Relaxed structures from a DFT study of Ag on Ta's site in Ta3N5 (Cmcm)

They can include metastable forms and reference structures, such as a clean host or a free molecule. Learned potentials proposed many of the starting structures, and made any amorphous part.

A periodic cell (AgN50Ta29, charge -2), relaxed in DD-RSH-CAM with forces of up to 0.11 eV/Å left:
80
Lattice="0 -10.2616 0 0 0 10.2984 -9.6807 -5.1308 0" pbc="T T T"
Ta -7.728 -11.631 0.614
Ta -3.855 -11.626 0.629
Ta -9.673 -6.488 0.584
Ta -5.815 -6.495 0.629
Ta -1.94 -6.499 0.619
N -0.001 -7.088 0.734
N -5.797 -12.232 0.769
N -7.754 -7.09 0.774
N -3.883 -7.101 0.768
N -1.927 -1.963 0.776
N -7.748 -9.79 1.228
N -3.89 -9.78 1.236
N -0.005 -9.771 1.165
N -1.94 -4.658 1.231
N -5.795 -4.648 1.235
Ta -0.014 -8.232 2.536
N -0.002 -2.518 2.535
N -7.738 -12.689 2.573
Ta -7.772 -8.272 2.574
Ta -3.898 -8.238 2.568
N -5.819 -7.574 2.564
N -1.947 -7.559 2.57
Ta -5.812 -3.106 2.574
Ta -1.937 -3.135 2.575
N -3.867 -2.437 2.568
N -9.675 -15.04 3.609
N -7.762 -9.81 3.941
N -3.864 -9.772 3.937
N -1.919 -4.679 3.94
N -5.813 -4.64 3.937
N -5.782 -12.218 4.362
N -0.002 -7.172 4.378
N -7.745 -7.114 4.358
N -3.901 -7.084 4.358
N -1.933 -1.985 4.362
Ta -3.843 -11.62 4.543
Ta -9.674 -6.482 4.499
Ta -5.831 -6.486 4.547
Ta -7.716 -11.688 4.593
Ta -1.965 -6.553 4.596
Ag -0.011 -8.977 5.57
Ta -7.753 -8.913 5.742
Ta -1.92 -3.778 5.74
Ta -3.892 -8.876 5.776
Ta -5.786 -3.741 5.784
N -9.674 -8.351 5.921
N -5.825 -8.26 5.919
N -3.845 -3.131 5.919
N -7.611 -13.314 5.967
N -2.073 -8.177 5.976
N -0.003 -0.613 6.281
N -7.715 -10.728 6.399
N -3.859 -10.739 6.378
N -5.816 -5.607 6.378
N -1.953 -5.593 6.398
Ta -7.734 -12.292 7.721
Ta -3.842 -12.275 7.728
N -7.747 -7.844 7.747
Ta -1.918 -7.158 7.73
Ta -9.671 -7.14 7.715
Ta -5.814 -7.143 7.732
N -1.924 -2.706 7.744
N -5.749 -12.971 7.773
N -3.927 -7.84 7.782
N -9.676 -12.771 7.904
N -9.671 -5.599 9.036
N -7.696 -10.732 9.093
N -3.866 -10.737 9.087
N -5.804 -5.607 9.086
N -1.979 -5.602 9.095
N -7.714 -13.423 9.548
N -1.96 -8.297 9.544
N 0 -3.152 9.547
Ta -0.004 -8.854 9.622
N -5.829 -8.274 9.569
N -3.849 -3.142 9.565
Ta -7.75 -8.892 9.676
Ta -3.897 -8.885 9.678
Ta -5.794 -3.756 9.68
Ta -1.94 -3.763 9.681

A periodic cell (AgN50Ta29, charge -3, atomic moments summing to 0.8 μB), relaxed in DD-RSH-CAM with forces of up to 0.14 eV/Å left:
80
Lattice="0 -10.2616 0 0 0 10.2984 -9.6807 -5.1308 0" pbc="T T T"
Ta -7.734 -11.633 0.61
Ta -3.858 -11.627 0.629
Ta -9.676 -6.486 0.588
Ta -5.814 -6.499 0.632
Ta -1.935 -6.505 0.614
N -0.001 -7.087 0.738
N -5.799 -12.234 0.763
N -7.754 -7.094 0.771
N -3.884 -7.104 0.763
N -1.93 -1.964 0.772
N -7.752 -9.795 1.238
N -3.9 -9.78 1.236
N -0.001 -9.769 1.151
N -1.941 -4.664 1.236
N -5.79 -4.65 1.232
N -0.007 -2.522 2.539
N -7.728 -12.701 2.561
Ta -7.775 -8.265 2.581
Ta -3.905 -8.236 2.574
Ta -0.019 -8.23 2.568
N -5.826 -7.56 2.559
N -1.962 -7.575 2.563
Ta -5.811 -3.103 2.579
Ta -1.942 -3.131 2.58
N -3.865 -2.422 2.561
N -0.004 -9.896 3.63
N -7.701 -9.792 3.936
N -3.877 -9.768 3.934
N -1.981 -4.662 3.933
N -5.801 -4.635 3.931
N -3.909 -7.081 4.349
N -0.001 -7.016 4.275
N -5.776 -12.219 4.352
N -7.748 -7.102 4.361
N -1.934 -1.978 4.367
Ta -3.848 -11.614 4.548
Ta -9.677 -6.451 4.503
Ta -7.744 -11.675 4.571
Ta -5.829 -6.479 4.552
Ta -1.937 -6.544 4.575
Ag -0.004 -8.996 5.698
Ta -7.749 -8.911 5.742
Ta -1.923 -3.781 5.737
Ta -3.888 -8.858 5.77
Ta -5.786 -3.727 5.774
N -7.597 -13.288 5.946
N -9.675 -8.422 5.925
N -5.82 -8.248 5.918
N -3.848 -3.12 5.92
N -2.082 -8.152 5.954
N -9.67 -5.841 6.331
N -7.718 -10.724 6.393
N -3.851 -10.729 6.38
N -5.823 -5.599 6.381
N -1.944 -5.593 6.393
Ta -7.732 -12.29 7.704
Ta -3.842 -12.273 7.728
Ta -9.668 -7.192 7.703
Ta -1.914 -7.158 7.711
Ta -5.811 -7.144 7.734
N -1.933 -2.733 7.748
N -5.746 -12.971 7.775
N -7.732 -7.873 7.752
N -3.924 -7.841 7.785
N -9.672 -12.755 7.909
N -9.673 -5.625 9.039
N -7.68 -10.738 9.089
N -3.864 -10.738 9.082
N -5.805 -5.607 9.083
N -1.989 -5.607 9.093
N -7.716 -13.429 9.543
N -1.957 -8.305 9.541
Ta -0.004 -8.882 9.625
N -9.678 -8.316 9.576
N -5.825 -8.274 9.572
N -3.852 -3.14 9.57
Ta -7.75 -8.904 9.687
Ta -3.893 -8.887 9.681
Ta -5.796 -3.756 9.681
Ta -1.939 -3.772 9.685

A periodic cell (AgN50Ta29, charge -4), relaxed in DD-RSH-CAM with forces of up to 0.13 eV/Å left:
80
Lattice="0 -10.2616 0 0 0 10.2984 -9.6807 -5.1308 0" pbc="T T T"
Ta -7.747 -11.632 0.631
Ta -3.855 -11.64 0.635
Ta -9.673 -6.48 0.591
Ta -5.802 -6.505 0.63
Ta -1.909 -6.519 0.612
N -9.674 -12.205 0.729
N -5.799 -12.23 0.769
N -7.747 -7.091 0.765
N -3.877 -7.117 0.765
N -1.923 -1.973 0.765
N -9.678 -14.894 1.137
N -7.773 -9.779 1.243
N -3.905 -9.785 1.23
N -5.782 -4.657 1.233
N -1.936 -4.686 1.244
N -3.853 -2.431 2.536
N -7.713 -12.704 2.562
Ta -0.011 -8.272 2.649
Ta -7.78 -8.237 2.602
Ta -3.895 -8.235 2.582
N -1.958 -7.612 2.573
N -5.829 -7.539 2.573
Ta -5.799 -3.101 2.576
Ta -1.938 -3.142 2.579
N -0.007 -2.479 2.553
N -0.012 -9.818 3.739
N -3.861 -9.766 3.929
N -7.67 -9.741 3.936
N -1.994 -4.676 3.93
N -5.781 -4.636 3.933
N -9.657 -12.04 4.229
N -5.753 -12.209 4.325
N -1.953 -2.006 4.338
N -3.902 -7.095 4.358
N -7.777 -7.048 4.401
Ta -0.05 -1.257 4.527
Ta -7.755 -11.653 4.551
Ta -3.847 -11.603 4.553
Ta -1.893 -6.588 4.584
Ta -5.827 -6.485 4.559
Ta -7.75 -8.881 5.744
Ta -1.929 -3.802 5.709
Ta -3.843 -8.842 5.773
Ta -5.77 -3.719 5.755
N -7.566 -13.205 5.9
N -5.796 -8.239 5.916
N -2.001 -8.182 5.925
N -3.855 -3.123 5.919
N -0.002 -3.37 5.961
Ag -9.242 -14.391 6.338
N -0.478 -0.824 6.349
N -7.689 -10.689 6.392
N -3.851 -10.731 6.375
N -5.815 -5.587 6.384
N -1.956 -5.607 6.391
Ta -3.843 -12.28 7.738
Ta -7.715 -12.23 7.708
N -7.737 -7.82 7.74
Ta -1.897 -7.172 7.674
Ta -5.811 -7.148 7.729
Ta -0.046 -2.101 7.685
N -5.745 -12.971 7.779
N -3.908 -7.854 7.765
N -1.972 -2.806 7.773
N -9.649 -12.667 7.939
N -9.633 -5.635 9.043
N -7.638 -10.719 9.1
N -3.852 -10.74 9.079
N -5.798 -5.606 9.083
N -2.006 -5.63 9.095
N -7.706 -13.417 9.548
N -1.942 -8.329 9.525
Ta -9.663 -14.022 9.635
N -5.815 -8.27 9.558
N -0.006 -3.212 9.579
N -3.86 -3.142 9.587
Ta -7.751 -8.883 9.701
Ta -3.875 -8.889 9.678
Ta -5.797 -3.758 9.686
Ta -1.945 -3.796 9.685

A periodic cell (AgN50Ta29, charge +1, atomic moments summing to 0.7 μB), relaxed in DD-RSH-CAM with forces of up to 0.14 eV/Å left:
80
Lattice="0 -10.2616 0 0 0 10.2984 -9.6807 -5.1308 0" pbc="T T T"
Ta -7.703 -11.694 0.628
Ta -3.875 -11.633 0.595
Ta -5.825 -6.519 0.614
Ta -1.977 -6.531 0.632
N -7.78 -7.137 0.745
Ta -0.023 -1.363 0.657
N -5.792 -12.268 0.755
N -3.896 -7.123 0.756
N -0.006 -7.145 0.763
N -1.943 -1.994 0.767
N -7.704 -9.83 1.223
N -3.874 -9.806 1.218
N -5.831 -4.67 1.202
N -1.98 -4.672 1.247
N -0.035 -9.822 1.273
N -7.714 -12.684 2.535
Ta -7.683 -8.286 2.548
N -5.814 -7.599 2.537
Ta -3.877 -8.269 2.573
Ta -0.003 -8.19 2.595
N -1.956 -7.619 2.554
N -9.678 -7.528 2.574
Ta -5.817 -3.14 2.593
Ta -2.023 -3.146 2.591
N -3.886 -2.463 2.584
N -7.771 -9.772 3.921
N -3.92 -9.783 3.929
N -5.776 -4.685 3.901
N -1.963 -4.615 3.959
N -9.24 -14.821 4.118
N -0.011 -6.966 4.196
N -7.713 -7.147 4.342
Ta -9.626 -6.557 4.295
N -5.822 -12.269 4.397
N -3.88 -7.113 4.352
N -1.922 -1.867 4.354
Ta -7.785 -11.636 4.484
Ta -3.894 -11.609 4.542
Ta -5.776 -6.517 4.537
Ta -1.885 -6.543 4.599
N -8.764 -14.609 5.367
N -7.876 -13.605 5.67
Ta -7.744 -8.868 5.747
Ta -5.803 -3.793 5.75
Ta -1.925 -3.712 5.739
Ta -3.869 -8.862 5.772
N -5.84 -8.299 5.912
N -2.027 -8.171 5.928
N -9.663 -7.979 5.894
N -3.848 -3.182 5.901
N -7.781 -10.781 6.33
N -3.86 -10.751 6.37
N -5.811 -5.636 6.358
N -1.822 -5.547 6.392
Ag -0.645 -9.799 6.903
N -5.866 -12.993 7.628
Ta -3.902 -12.301 7.701
Ta -7.805 -12.244 7.714
Ta -5.808 -7.184 7.741
Ta -1.922 -7.126 7.684
N -7.746 -7.913 7.756
N -3.911 -7.846 7.757
N -1.954 -2.691 7.752
N -0.008 -7.661 7.933
Ta -0.004 -2.192 7.949
N -0.031 -0.512 8.981
N -7.72 -10.781 9.065
N -3.883 -10.765 9.069
N -5.849 -5.647 9.064
N -2.032 -5.622 9.104
N -3.918 -3.176 9.505
N -7.742 -13.445 9.555
N -5.813 -8.316 9.557
N -1.958 -8.302 9.551
N -0.018 -3.254 9.566
Ta -7.692 -8.955 9.702
Ta -3.876 -8.91 9.675
Ta -0.023 -8.825 9.708
Ta -5.846 -3.803 9.674
Ta -2.038 -3.809 9.709

A periodic cell (AgN50Ta29, charge -2, atomic moments summing to 1.6 μB), relaxed in DD-RSH-CAM with forces of up to 0.15 eV/Å left:
80
Lattice="0 -10.2616 0 0 0 10.2984 -9.6807 -5.1308 0" pbc="T T T"
Ta -7.733 -11.632 0.609
Ta -3.86 -11.63 0.621
Ta -9.676 -6.496 0.61
Ta -5.811 -6.501 0.623
Ta -1.935 -6.5 0.609
N -0.001 -7.091 0.732
N -5.798 -12.238 0.762
N -7.748 -7.1 0.769
N -3.881 -7.106 0.76
N -1.934 -1.969 0.769
N -7.751 -9.792 1.231
N -3.892 -9.782 1.227
N -0.004 -9.772 1.195
N -5.798 -4.652 1.227
N -1.939 -4.659 1.23
N -0.004 -2.487 2.544
N -7.728 -12.69 2.56
Ta -7.774 -8.257 2.578
Ta -3.901 -8.239 2.567
Ta -0.016 -8.213 2.565
N -5.821 -7.565 2.561
N -1.959 -7.561 2.558
Ta -5.81 -3.106 2.575
Ta -1.937 -3.123 2.579
N -3.865 -2.427 2.565
N -0.001 -9.84 3.719
N -7.712 -9.789 3.932
N -3.881 -9.78 3.926
N -1.97 -4.657 3.93
N -5.797 -4.648 3.927
N -0.002 -7.012 4.286
N -5.783 -12.234 4.358
N -7.751 -7.104 4.367
N -3.901 -7.099 4.356
N -1.929 -1.976 4.372
Ta -3.851 -11.63 4.538
Ta -5.824 -6.494 4.541
Ta -7.742 -11.664 4.55
Ta -1.939 -6.531 4.551
Ta -9.676 -6.439 4.552
Ta -7.753 -8.912 5.747
Ta -1.922 -3.777 5.744
Ta -3.896 -8.89 5.755
Ag -0.005 -8.857 5.817
Ta -5.785 -3.756 5.767
N -7.63 -13.336 5.926
N -9.675 -8.393 5.929
N -5.82 -8.266 5.917
N -2.051 -8.2 5.933
N -3.852 -3.134 5.916
N -7.71 -10.739 6.382
N -3.862 -10.741 6.374
N -9.669 -5.788 6.354
N -5.812 -5.61 6.374
N -1.962 -5.605 6.379
Ta -7.723 -12.288 7.704
Ta -3.844 -12.283 7.727
N -7.735 -7.867 7.747
Ta -9.669 -7.177 7.71
Ta -5.808 -7.154 7.732
Ta -1.925 -7.156 7.708
N -1.934 -2.726 7.743
N -5.765 -12.968 7.755
N -3.909 -7.838 7.762
N -9.675 -12.804 7.86
N -7.695 -10.74 9.081
N -3.861 -10.742 9.078
N -9.675 -5.619 9.063
N -5.807 -5.612 9.078
N -1.974 -5.609 9.08
N -7.724 -13.428 9.541
N -1.951 -8.299 9.539
N -5.818 -8.281 9.559
N 0.001 -3.174 9.571
N -3.86 -3.149 9.557
Ta -7.751 -8.899 9.682
Ta -3.886 -8.892 9.677
Ta -0.003 -8.889 9.654
Ta -5.803 -3.763 9.682
Ta -1.939 -3.771 9.683

A periodic cell (AgN50Ta29, atomic moments summing to 1.4 μB), relaxed in DD-RSH-CAM with forces of up to 0.20 eV/Å left:
80
Lattice="0 -10.2616 0 0 0 10.2984 -9.6807 -5.1308 0" pbc="T T T"
Ta -7.682 -11.658 0.591
Ta -3.853 -11.619 0.62
Ta -5.812 -6.486 0.625
Ta -1.986 -6.517 0.611
N -9.679 -12.225 0.724
N -3.891 -7.11 0.75
Ta -9.674 -6.497 0.686
N -5.783 -12.248 0.754
N -7.753 -7.103 0.766
N -1.922 -1.97 0.774
N -9.675 -14.914 1.198
N -7.71 -9.815 1.23
N -3.869 -9.786 1.227
N -5.806 -4.654 1.221
N -1.976 -4.67 1.237
N -7.718 -12.709 2.539
Ta -7.653 -8.31 2.549
Ta -0.013 -8.123 2.494
N -9.671 -7.594 2.536
N -5.796 -7.599 2.534
N -1.966 -7.554 2.532
Ta -3.875 -8.254 2.579
Ta -2.028 -3.162 2.564
Ta -5.829 -3.124 2.586
N -3.874 -2.454 2.555
N -0.028 -9.754 3.845
N -3.881 -9.775 3.934
N -5.804 -4.649 3.927
N -7.656 -9.789 3.953
N -1.984 -4.64 3.952
N -9.679 -12.115 4.186
N -7.688 -7.127 4.337
N -5.79 -12.24 4.361
N -3.876 -7.099 4.358
Ta -9.644 -6.789 4.387
N -1.952 -1.946 4.361
Ta -7.79 -11.704 4.599
Ta -3.886 -11.61 4.551
Ta -1.877 -6.555 4.594
Ta -5.772 -6.471 4.569
N -9.353 -15.137 5.006
Ta -7.693 -8.903 5.725
Ta -1.964 -3.746 5.731
Ta -3.857 -8.861 5.773
Ta -5.824 -3.719 5.779
N -7.661 -13.296 5.931
N -5.809 -8.287 5.933
N -2.01 -8.168 5.932
N -9.66 -8.108 5.916
N -3.849 -3.15 5.927
N -7.855 -10.707 6.397
N -3.837 -10.739 6.375
N -5.821 -5.608 6.372
N -1.838 -5.562 6.389
Ag -0.632 -9.763 6.921
Ta -7.769 -12.294 7.656
Ta -3.866 -12.279 7.736
Ta -5.791 -7.146 7.745
Ta -1.912 -7.12 7.687
N -5.763 -12.981 7.754
N -7.729 -7.849 7.771
N -3.897 -7.836 7.767
N -1.932 -2.713 7.761
N -0.003 -7.619 7.934
Ta -9.663 -7.327 7.974
N -0.018 -0.491 8.941
N -7.626 -10.748 9.083
N -3.848 -10.747 9.081
N -5.813 -5.619 9.078
N -2.037 -5.603 9.088
N -7.729 -13.434 9.541
N -9.674 -8.358 9.599
N -5.795 -8.29 9.561
N -1.948 -8.292 9.554
N -3.874 -3.153 9.563
Ta -7.659 -8.938 9.687
Ta -3.864 -8.892 9.676
Ta -0.003 -8.828 9.666
Ta -5.818 -3.765 9.665
Ta -2.017 -3.794 9.699

A periodic cell (AgN50Ta29, charge +2), relaxed in r2SCAN with forces of up to 0.57 eV/Å left:
80
Lattice="0 -10.2616 0 0 0 10.2984 -9.6807 -5.1308 0" pbc="T T T"
Ta -3.872 -11.619 0.603
Ta -5.821 -6.512 0.622
Ta -1.981 -6.524 0.622
Ta -7.686 -11.68 0.663
N -7.781 -7.125 0.74
N -3.892 -7.113 0.749
Ta -0.029 -1.357 0.655
N -5.782 -12.249 0.764
N -0.002 -7.123 0.761
N -1.942 -1.983 0.762
N -7.696 -9.81 1.236
N -3.865 -9.792 1.222
N -5.82 -4.662 1.206
N -1.987 -4.666 1.237
N -0.032 -9.809 1.275
N -7.709 -12.689 2.539
Ta -0.02 -8.168 2.541
N -5.814 -7.582 2.54
Ta -7.681 -8.27 2.56
Ta -3.882 -8.265 2.578
N -1.96 -7.617 2.554
Ta -2.021 -3.158 2.58
Ta -5.804 -3.147 2.605
N -3.88 -2.46 2.59
N -0.003 -2.395 2.584
N -7.749 -9.767 3.914
N -3.941 -9.781 3.925
N -5.781 -4.678 3.905
N -1.967 -4.619 3.959
N -9.287 -14.817 4.131
N -0.01 -6.957 4.182
Ta -9.66 -6.596 4.337
N -5.831 -12.28 4.428
N -7.714 -7.146 4.368
N -3.876 -7.114 4.366
N -1.935 -1.853 4.372
Ta -7.787 -11.623 4.453
Ta -3.902 -11.602 4.534
Ta -5.773 -6.506 4.543
Ta -1.877 -6.555 4.597
N -8.71 -14.659 5.292
N -7.934 -13.675 5.581
Ta -7.734 -8.87 5.762
Ta -3.858 -8.861 5.78
Ta -5.759 -3.767 5.783
Ta -1.912 -3.741 5.751
N -5.827 -8.311 5.917
N -1.976 -8.199 5.916
N -9.667 -8.027 5.883
N -3.85 -3.217 5.912
N -7.804 -10.808 6.311
N -3.841 -10.755 6.367
N -5.805 -5.625 6.368
N -1.798 -5.56 6.402
Ag -0.723 -9.833 6.867
N -5.88 -12.974 7.619
Ta -3.898 -12.282 7.716
N -7.739 -7.909 7.748
N -3.895 -7.843 7.749
Ta -5.801 -7.17 7.74
Ta -1.901 -7.131 7.689
N -1.957 -2.676 7.742
Ta -7.785 -12.173 7.777
N -9.661 -12.802 7.911
Ta 0 -2.175 7.921
N -0.013 -0.492 8.961
N -7.702 -10.756 9.087
N -3.885 -10.757 9.066
N -5.856 -5.637 9.066
N -2.028 -5.618 9.094
N -3.915 -3.173 9.502
N -7.732 -13.429 9.587
N -5.809 -8.308 9.56
N -1.946 -8.304 9.551
N -0.019 -3.236 9.552
Ta -7.692 -8.911 9.721
Ta -3.868 -8.896 9.669
Ta -0.006 -8.82 9.678
Ta -5.841 -3.793 9.681
Ta -2.029 -3.791 9.693

A periodic cell (AgN50Ta29, charge +3, atomic moments summing to 0.8 μB), relaxed in r2SCAN with forces of up to 0.53 eV/Å left:
80
Lattice="0 -10.2616 0 0 0 10.2984 -9.6807 -5.1308 0" pbc="T T T"
Ta -3.931 -11.607 0.594
Ta -5.803 -6.509 0.592
Ta -1.943 -6.495 0.587
Ta -0.065 -1.343 0.601
Ta -7.747 -11.641 0.672
N -7.79 -7.094 0.713
N -3.877 -7.105 0.733
N -0.02 -7.104 0.746
N -1.995 -1.958 0.74
N -5.835 -12.242 0.769
N -7.704 -9.767 1.234
N -3.841 -9.78 1.203
N -0.005 -9.78 1.192
N -5.833 -4.658 1.204
N -2.001 -4.637 1.2
N -7.763 -12.681 2.541
Ta -7.697 -8.21 2.518
Ta -3.875 -8.24 2.549
N -5.809 -7.554 2.527
Ta -2.067 -3.128 2.53
N -0.036 -2.406 2.504
Ta -0.046 -8.262 2.606
N -1.94 -7.555 2.557
Ta -5.883 -3.171 2.6
N -3.952 -2.466 2.587
N -3.984 -9.782 3.888
N -0.049 -9.819 3.921
N -7.756 -9.693 3.884
N -5.926 -4.669 3.936
N -1.931 -4.602 3.917
Ta -0.049 -1.448 4.213
N -9.664 -12.142 4.296
N -3.876 -7.1 4.325
N -2.002 -1.903 4.343
Ta -7.79 -11.492 4.378
N -7.751 -7.108 4.369
N -5.92 -12.324 4.497
Ta -3.936 -11.603 4.484
Ta -5.785 -6.513 4.521
Ta -1.924 -6.49 4.51
Ta -3.898 -8.893 5.746
Ta -1.858 -3.72 5.724
Ta -7.761 -8.819 5.791
Ag -0.066 -8.815 5.818
Ta -5.6 -3.771 5.794
N -5.841 -8.296 5.892
N -2.057 -8.173 5.885
N -9.68 -7.977 5.892
N -3.804 -3.234 5.894
N -7.828 -10.793 6.269
N -3.887 -10.764 6.326
N -5.561 -5.663 6.354
N -1.807 -5.547 6.359
N -7.899 -4.64 6.449
N -8.462 -5.551 6.843
N -5.938 -12.946 7.532
N -9.637 -12.837 7.737
Ta -3.902 -12.234 7.729
N -7.733 -7.939 7.74
N -3.887 -7.855 7.73
Ta -5.759 -7.17 7.716
Ta -1.915 -7.113 7.66
N -1.971 -2.603 7.721
Ta -7.782 -12.063 7.82
Ta -0.027 -2.078 7.889
N -5.904 -5.619 9.046
N -0.097 -0.457 8.999
N -7.757 -10.695 9.112
N -3.946 -10.738 9.051
N -2.017 -5.592 9.051
N -7.756 -13.387 9.546
N -1.929 -8.261 9.494
N -3.956 -3.167 9.466
N -0.042 -3.184 9.514
N -5.798 -8.293 9.557
Ta -3.857 -8.87 9.662
Ta -7.71 -8.826 9.716
Ta -0.017 -8.827 9.68
Ta -5.878 -3.781 9.692
Ta -2.043 -3.765 9.662

A periodic cell (AgN50Ta29, charge +1, atomic moments summing to 0.7 μB), relaxed in r2SCAN with forces of up to 0.39 eV/Å left:
80
Lattice="0 -10.2616 0 0 0 10.2984 -9.6807 -5.1308 0" pbc="T T T"
Ta -3.919 -11.614 0.599
Ta -5.803 -6.512 0.607
Ta -1.931 -6.487 0.604
Ta -0.06 -1.325 0.57
Ta -7.752 -11.642 0.686
N -7.795 -7.081 0.714
N -3.879 -7.102 0.741
N -0.014 -7.065 0.735
N -1.983 -1.956 0.741
N -5.821 -12.239 0.791
N -0.004 -9.761 1.133
N -7.755 -9.758 1.239
N -3.852 -9.788 1.212
N -5.815 -4.657 1.215
N -1.95 -4.62 1.211
N -7.749 -12.699 2.539
Ta -7.744 -8.199 2.535
Ta -3.887 -8.245 2.546
N -5.825 -7.554 2.52
N -1.948 -7.584 2.548
N -0.03 -2.36 2.545
Ta -0.046 -8.288 2.607
Ta -5.86 -3.167 2.614
Ta -2.017 -3.111 2.566
N -3.921 -2.452 2.606
N -0.002 -9.83 3.806
N -3.974 -9.793 3.897
N -7.71 -9.711 3.88
N -5.92 -4.683 3.938
N -1.985 -4.599 3.924
N 0.001 -6.925 4.232
N -3.887 -7.111 4.308
Ta -0.013 -1.367 4.313
Ta -7.789 -11.509 4.372
N -7.739 -7.156 4.375
N -1.973 -1.884 4.398
N -5.913 -12.335 4.493
Ta -3.929 -11.613 4.506
Ta -5.789 -6.53 4.518
Ta -1.928 -6.506 4.539
Ta -3.889 -8.879 5.749
Ta -1.884 -3.726 5.735
Ta -7.759 -8.853 5.794
Ta -5.667 -3.802 5.823
Ag -9.64 -13.779 5.85
N -5.83 -8.298 5.9
N -2.065 -8.152 5.898
N -9.675 -8.147 5.919
N -3.852 -3.241 5.902
N -7.802 -10.817 6.268
N -3.892 -10.76 6.343
N -8.718 -5.66 6.427
N -5.528 -5.682 6.355
N -1.838 -5.551 6.369
N -7.941 -4.743 6.416
N -5.935 -12.968 7.564
Ta -3.903 -12.245 7.718
N -7.718 -7.921 7.742
Ta -5.769 -7.169 7.722
Ta -1.928 -7.111 7.669
N -1.973 -2.592 7.706
N -9.649 -12.712 7.844
Ta -7.775 -12.069 7.847
N -3.901 -7.878 7.754
Ta -9.677 -7.193 7.824
N -0.077 -0.442 8.965
N -7.694 -10.687 9.122
N -3.951 -10.742 9.057
N -5.886 -5.618 9.053
N -2.054 -5.586 9.065
N -1.942 -8.268 9.51
N -3.941 -3.161 9.479
N -0.035 -3.166 9.491
N -7.736 -13.382 9.574
Ta -0.017 -8.828 9.631
N -5.809 -8.285 9.577
Ta -3.868 -8.874 9.663
Ta -7.73 -8.82 9.721
Ta -5.867 -3.785 9.698
Ta -2.024 -3.756 9.668
